First-principles data

hexagonal Cs3Cl2Br in P-6m2, No. 187 / GW (G0W0 from LDA) / calculated band gap 6.76 eV
CsCl-type ScAl, +2.4% equibiaxial strain in (001), other strain components zero / r2SCAN / calculated band gap 0.00 eV
monoclinic PbCd2S3 in Cc, No. 9, uniaxial strain ε = -2.4% along [010] / HSE06@PBE / calculated band gap 2.51 eV
BN in P-6m2 / GW (G0W0 from PBE) / calculated band gap 5.95 eV [lab value: optical gap 6.04 eV (deep-UV cryogenic micro-photoluminescence of the exciton)]
tetragonal MnHg in P4/mmm, No. 123, at the lattice parameters of PdHg / PBE / calculated band gap 0.00 eV [lab value: unstrained MnHg (Pm-3m): band gap 0 eV (metallic, no gap)]
trigonal VPtS2Se2 in P-3m1, No. 164, (0001) plane strained biaxially by +1.6% / PBE+D3(BJ) / calculated band gap 0.00 eV
double perovskite Ba2AgO6I, at a pressure of 6 GPa / PBE+D3(BJ) / calculated band gap 0.00 eV
trigonal SiGe11 in P3m1, No. 156, uniaxial strain ε = +1.5% along [11-20] / HSEsol (remark: doubtful: the step to a band edge, which was taken from another method's bands, may not hold here) / calculated band gap 0.00 eV
wurtzite CdTe in P6_3mc, No. 186 / HSE03 / calculated band gap 1.41 eV [lab value: CdTe (hexagonal, P63mc): optical gap 1.41 eV (SILAR-grown polycrystalline film, 272 nm thick, grain size about 22 nm)]
trigonal Na3ClI2 in P-3m1, No. 164, (0001) plane strained biaxially by +1.5% / GW (G0W0 from LDA) / calculated band gap 5.28 eV
C3Si in R3m / PBE / calculated band gap 1.47 eV
orthorhombic HfNbO4 in Pmn2_1, No. 31 / vdW-DF2 / calculated band gap 0.00 eV
cubic CsPbF3 in Pm-3m, No. 221, (001) plane strained biaxially by +1.5% / GW (G0W0 from PBE) / calculated band gap 4.74 eV
tetragonal NbO2 in I4_1/amd, No. 141 / TPSS / calculated band gap 0.00 eV [lab value: NbO2 (I41/a): band gap 0.88 eV]
monoclinic ordered WSe1.5Te0.5 in P2_1/m, No. 11 / HSEsol / calculated band gap 1.13 eV
SrPbZrSnO6 in Pm, on the lattice of SrPbZrTiO6 / PBE / calculated band gap 2.91 eV
tetragonal Rb2PdAgF6 in I4/mmm, No. 139, uniaxial strain ε = -2% along [001] / PBE / calculated band gap 0.00 eV
tetragonal Ba2TiSnO6 in P4/mmm, No. 123 / HSE06 / calculated band gap 3.23 eV
rhombohedral TiSiC2 in R3m, No. 160, uniaxial strain ε = -1% along [0001] / PBE / calculated band gap 1.30 eV
orthorhombic ordered AlSeCl0.5Br0.5 in Pmm2, No. 25, (001) plane strained biaxially by -1.2% / PBEsol+D3(BJ) / calculated band gap 0.91 eV
trigonal PbCdS2 in P3m1, No. 156 / GLLB-SC / calculated band gap 2.56 eV
Mg2PdZn in P4/mmm, +0.5% uniaxial strain along [001] / PBEsol / calculated band gap 0.00 eV
orthorhombic ordered Sc0.25In0.25Al0.5N in Ama2, No. 40 / PBE / calculated band gap 2.15 eV
Ta2W3C2N3 in Pm / WC / calculated band gap 0.00 eV